{"compound": "W3VS7Se", "space_group": "Pm", "system": "neutral S vacancy (site 4 of 7), 24-atom cell", "method": "DFT-LDA", "density of states within about 0.4 eV of the Fermi level [states/eV per atom]": 0.388}
{"compound": "Mg6Y2Zr", "space_group": "P6/mmm", "system": "neutral Zr-on-Y antisite, 27-atom cell", "method": "DFT-LDA", "density of states within about 0.4 eV of the Fermi level [states/eV per atom]": 0.817}
{"compound": "monoclinic Pd7V5", "space_group": "C2/m, #12", "system": "(100)-oriented surface, t_film = 4.1 Å", "method": "DFT (PBEsol)", "remark": "doubtful", "density of states within about 0.2 eV of the Fermi level [states/eV per atom]": 1.206, "spin polarisation near the Fermi level [%]": 6.37, "largest spin moment on one atom [μB]": 1.520}
{"compound": "InGa4Al", "space_group": "C2/m", "system": "(100) surface, 10.2 Å film", "method": "HSE06 hybrid DFT", "remark": "doubtful: it includes the strain energy of another functional's geometry", "surface energy [J/m²]": 0.53}
{"compound": "tetragonal In2BaO4", "space_group": "I4_1/amd, #141", "method": "HSE06 hybrid DFT", "theoretical widest gap near the Fermi level [eV]": 3.067, "theoretical gap between filled and empty levels [eV]": 3.067, "experimental value": "In2BaO4 (monoclinic, P21/c): band gap = 2.8 eV (powder, diffuse reflectance)"}
{"compound": "orthorhombic Pt2Ta", "space_group": "Cmcm, #63", "system": "(001)-oriented surface, t_film = 7.1 Å", "method": "HSE06 hybrid DFT", "work function [eV]": 4.88}
{"compound": "InGa3N3As", "space_group": "Cm", "system": "P substituting for N (next to 3 Ga and 1 In), 1 in 12", "method": "HSE06 hybrid DFT", "density of states within about 0.4 eV of the Fermi level [states/eV per atom]": 0.044}
{"compound": "KAg2PSe4", "space_group": "I-42m", "method": "PET-OMat-S+D3(BJ) (machine-learned potential)", "formation energy [eV per atom]": -0.36}
{"compound": "monoclinic TaTe2Br2", "space_group": "C2/m, #12", "method": "HSE06 hybrid DFT", "density of states within about 0.2 eV of the Fermi level [states/eV per atom]": 0.296}
{"compound": "monoclinic Al6N2P3As", "space_group": "Cm, #8", "system": "Zn on the Al site (site 6 of 6), sublattice concentration 1/18", "method": "DFT-LDA", "remark": "doubtful: it includes the strain energy of another functional's geometry", "substitution energy [eV]": 1.28}
{"compound": "hexagonal Ge3SiC4", "space_group": "P-6m2, #187", "system": "neutral Si vacancy defect, cell size N_atoms = 32", "method": "r2SCAN+rVV10", "theoretical widest gap near the Fermi level [eV]": 0.527, "theoretical gap between filled and empty levels [eV]": 0.134}
{"compound": "hexagonal Sn3Pd2", "space_group": "P6_3/mmc, #194", "system": "(0001)-oriented surface, t_film = 6.5 Å", "method": "DFT-LDA", "surface energy [J/m²]": 0.95}
{"compound": "monoclinic GaAl3Hg2Se4", "space_group": "Cm, #8", "method": "r2SCAN meta-GGA", "hole mass (harmonic mean over directions) [m_e]": 0.575, "shear modulus (Hill average) [GPa]": 10.44, "Young's modulus (Hill average) [GPa]": 26.63, "highest zone-centre vibration of the computed cell [cm⁻¹]": 454.4, "energy of mixing from HgGa2Se2 and HgAl2Se2 in the C2/m structure [meV/atom]": -5.785, "Poisson's ratio (Hill average)": 0.275}
{"compound": "rhombohedral TiZrAs2", "space_group": "R3m, #160", "system": "neutral As-on-Zr antisite defect, cell size N_atoms = 28", "method": "DFT (PBEsol)", "density of states within about 0.4 eV of the Fermi level [states/eV per atom]": 0.364}
{"compound": "Au7Ag2", "space_group": "P-31m", "system": "(0001) surface, 14.2 Å film", "method": "DFT (PBEsol)", "remark": "doubtful", "work function [eV]": 5.18}
{"compound": "hexagonal V4GeSiN2", "space_group": "P-6m2, #187", "system": "neutral He interstitial, 32-atom supercell, elemental reference states", "method": "r2SCAN meta-GGA", "formation energy [eV]": 4.67}
{"compound": "trigonal MnAgSe2", "space_group": "P-3m1, #164", "method": "SevenNet-0 (machine-learned potential)", "formation energy [eV per atom]": -0.21}
{"compound": "monoclinic SnCu2Pd6Sr4Sb7", "space_group": "Cm, #8", "system": "pair in the middle configuration", "method": "r2SCAN meta-GGA", "remark": "doubtful: the cells may differ in a second way, such as a distortion that only some of them made, so their differences needn't come from the stated change", "interaction energy of the pair (negative for attraction) [eV]": -0.441}
{"compound": "Ti2Ta2Pt4Al5Cu3", "space_group": "Fmm2", "method": "PET-OMat-S (machine-learned potential)", "bulk modulus [GPa]": 156}
{"compound": "monoclinic LiH3NI", "space_group": "P2_1, #4", "system": "Na on the Li site, sublattice concentration 1/12", "method": "HSE06+D3", "lattice constant a [Å]": 4.527, "lattice constant b [Å]": 6.005, "lattice constant c [Å]": 7.485, "mean distance from the doped site to its nearest neighbour [Å]": 2.328, "change in volume per atom [%]": 1.995}
{"compound": "tetragonal AlGa3Ir4", "space_group": "P4/mmm, #123", "method": "vdW-DF-cx", "density of states within about 0.4 eV of the Fermi level [states/eV per atom]": 0.313}
{"compound": "monoclinic Zn9Mg2Ca", "space_group": "C2/m, #12", "system": "neutral Zn vacancy defect (site 2 of 3), cell size N_atoms = 36", "method": "r2SCAN meta-GGA", "mean outward shift of the defect site's first shell of neighbours [Å]": -0.069, "largest shift of a host atom [Å]": 0.160}
{"compound": "TiS", "space_group": "P63/mmc", "method": "r2SCAN meta-GGA", "volume [Å³ per atom]": 14.8, "experimental value": "volume = 15.18 Å³/atom (diffraction)"}
{"compound": "TiTaWRu", "space_group": "P4mm", "system": "(110) surface, 8.9 Å film", "method": "mTASK", "work function [eV]": 4.05}